| formula | space group | case | functional | remark | computed minimum direct band gap [eV] | lab value |
|---|---|---|---|---|---|---|
| SnPbSSe | R3m, No. 160 | - | PBE | doubtful: the gap is so narrow that the bands may be crossed or inverted | 0.146 | - |
| Be2Zn2SeSTe2 | P3m1, No. 156 | - | revPBE | - | 1.370 | - |
| Ba2BiNbO6 (barium bismuth niobium oxide) | I4/m, No. 87 | - | HSE06@PBE | - | 3.527 | Ba2BiNbO6 (double perovskite, R-3): smallest direct gap 3.24 eV (film, UV-vis transmission and reflection) |
| Sr2ZnN2 (strontium zinc nitride) | I4/mmm, No. 139 | -1% biaxial strain in the (100) plane | HSE06@PBE | - | 1.772 | - |